PET-MAD-S 1.6 (machine-learned potential) run on Al2GeMgN4 (I-42m) finished: atomic volume = 11.1 Å³/atom
rVV10 run on C4H5NO4S (P-1) finished: atomic volume = 9.9 Å³/atom; vs lab value: volume = 10.29 Å³/atom (150 K, diffraction)
PBEsol run on C3SiTi8 (R-3m), +1.2% biaxial strain in the (10-10) plane finished: atomic volume = 14.7 Å³/atom
r2SCAN run on intermetallic La3Mg4Lu (P4/mmm), +2.25% biaxial strain in the (001) plane finished: atomic volume = 30.4 Å³/atom
WC run on Ge (R-3m) finished: atomic volume = 19.1 Å³/atom; vs lab value: Ge (Fd-3m): volume = 22.64 Å³/atom (298 K, diffraction)
r2SCAN run on intermetallic Y2Ag2Cd3 (C2/m) finished: atomic volume = 22.6 Å³/atom
PET-MAD-S 1.6 (machine-learned potential) run on palladium nickel tin antimonide Pd3NiSn2Sb6 (R-3), +1% biaxial strain in the (10-10) plane finished: atomic volume = 22.8 Å³/atom
GFN1-xTB (tight binding) run on C3Ge5 (P-43m) finished: atomic volume = 15.3 Å³/atom